Simulation summary

formula & space group & system & theory & remark & result & experiment \\
\hline
TiMgLiSbO6 & R3 & - & r2SCAN meta-GGA & - & cell volume per atom 10.7 A^3/atom & - \\
Na2N2O5 & C2 & - & r2SCAN meta-GGA & - & formation energy from the elements -0.94 eV per atom & - \\
palmierite-type Sr3P2O8 & - & - & HSE06 hybrid DFT & - & calculated bandgap energy 7.40 eV & - \\
Mo3OHI5(11-1) surface & C2/c & - & r2SCAN meta-GGA & - & ionization potential 5.57 eV & - \\
WMgPbCaO6 & P2_1 & - & r2SCAN+rVV10 & - & magnetization M 0.00 μB/atom & - \\
Pd9Rh26Nb9 & Cm & - & DFT (PBEsol) & - & bulk modulus B0 263 GPa & - \\
FeGeSi30 & P1 & - & HSE06 hybrid DFT & - & calculated bandgap energy 1.22 eV & - \\
AlPt2Hf2Sb & P-4m2 & - & r2SCAN meta-GGA & - & magnetization M 0.00 μB/atom & - \\
NaO2 & Pnma & - & r2SCAN meta-GGA & - & shear modulus G 12 GPa; Young modulus 31 GPa & - \\
Mg3ZnO4 & I4/mmm & - & r2SCAN meta-GGA & - & formation energy from the elements -2.64 eV per atom & - \\
Mo2W5NiS14 & P1 & - & r2SCAN+rVV10 & - & magnetization M 0.00 μB/atom & - \\
MoTaO4 & P-1 & - & HSE06 hybrid DFT & - & calculated Eg (direct) 2.62 eV; mass per unit volume 8.16 g/cm3 & - \\
In3Bi2TlS9 & P2_1/m & - & HSE06+D3 & - & magnetization M 0.00 μB/atom & - \\
CaAs2O6(10-11) surface & P-31m & - & r2SCAN meta-GGA & - & ionization potential 7.40 eV & - \\
HfTe5 & Cmcm & - & r2SCAN+rVV10 & - & cell volume per atom 33.8 A^3/atom & volume = 32.95 Å³/atom (diffraction) \\
Hf3Li2N4 & P6_3/mmc & - & r2SCAN meta-GGA & - & mass per unit volume 10.51 g/cm3; ΔE vs. competing phases 11 meV per atom; cohesive energy per atom 6.21 eV per atom; density of states at the Fermi level 0.07 per eV per atom & - \\
GaSn4Bi & P-3m1 & - & RPBE & on (01−12) & potential of zero charge (RPBE) -0.71 V; double-layer capacitance (RPBE) 14.9 μF/cm² & - \\
Ca3Ga2N4 & I41/acd & - & r2SCAN meta-GGA & - & formation energy from the elements -0.91 eV per atom & - \\
Sr3Ru2O7 & Ccce & neutral O vacancy & r2SCAN meta-GGA & - & total magnetic moment difference (cell with one vacancy minus perfect cell) 0.00 μ_B & - \\
CoNiN & P4/mmm & - & r2SCAN meta-GGA & - & cell volume per atom 9.3 A^3/atom & - \\
BeW2 & I4/mcm & - & r2SCAN meta-GGA & - & magnetization M 0.00 μB/atom & - \\
RuO2 & P4_2/mnm & - & r2SCAN meta-GGA & - & formation energy from the elements -1.19 eV per atom & formation enthalpy = -305 kJ/mol (tetragonal, 298 K) \\
Zn2Cd2PSe2I & Pc & start: r²SCAN & GW (G0W0@r2SCAN) & - & calculated bandgap energy 2.38 eV & - \\
TbGeSe3(100) surface & P2_1/c & - & r2SCAN+D4 & - & surface energy per unit area 0.25 J/m² & - \\